Calculated properties

| compound | symmetry | case | measured | theory | remark | result |
|---|---|---|---|---|---|---|
| In$_2$Ga$_2$As$_3$Bi | #156 | - | - | PBEsol | - | ΔH$_f$ -0.09 eV atom⁻¹ |
| ZnMgO$_2$ | #166 | +2.4% uniaxial strain along [0001] | - | PBE | - | directionally averaged hole effective mass (harmonic mean) 1.078 m_e; elastic strain energy 4.475 meV atom⁻¹; uniaxial stress (tension positive) 6.348 GPa |
| CoNi3Ge2Si2 | Pm | +2.4% biaxial strain in the (001) plane | - | PBEsol | - | average volume per atom 12.6 Å^3/atom |
| Cs2BiSbO4 | P1 | - | - | MACE-MPA-0+D3(BJ) (machine-learned potential) | - | B$_0$ 24 GPa |
| SnMn$_2$Cr | #225 | - | - | PBE | doubtful | N(E) within ~0.2 eV of E$_F$ 1.228 states/eV per atom; avg. Fermi velocity v$_F$ 1.545 10⁵ m/s; maximum spin magnetic moment on a single atom 2.345 Bohr magnetons |
| MoS2 | - | sheet, +1% biaxial strain in its plane | - | PBEsol | - | work function Φ 5.78 eV |
| ZnCd$_2$Se$_3$ | #119 | - | - | PBE | - | ΔH$_f$ -0.65 eV atom⁻¹ |
| Mn2AgTe4 | Fd-3m | - | - | PET-OMat-S (machine-learned potential) | - | Hill-averaged shear modulus G$_H$ 12.28 GPa; Hill Young's modulus E$_H$ 33.85 GPa; C$_{11}$ 60.66 GPa; C$_{12}$ 39.20 GPa; C$_{44}$ 13.44 GPa; ν (Hill average) 0.378 |
| CuLiS | #194 | +3% biaxial strain in the (0001) plane, other dimensions held | - | PBE | doubtful | average ε$_∞$ 9.677; directionally averaged long-wavelength refractive index 3.111 |
| In$_2$Cd$_3$ | #164 | - | - | revPBE | - | N(E) within ~0.2 eV of E$_F$ 0.402 states/eV per atom |
| LaSiGeTaO8 | I-4m2 | +1.5% biaxial strain in the (100) plane, other dimensions held | - | HSE06@PBE | - | theoretical smallest direct gap 4.978 eV |
| B2 CdLa | - | - | volume 29.66 Å³/atom (diffraction) | SevenNet-0 (machine-learned potential) | - | average volume per atom 30.6 Å^3/atom |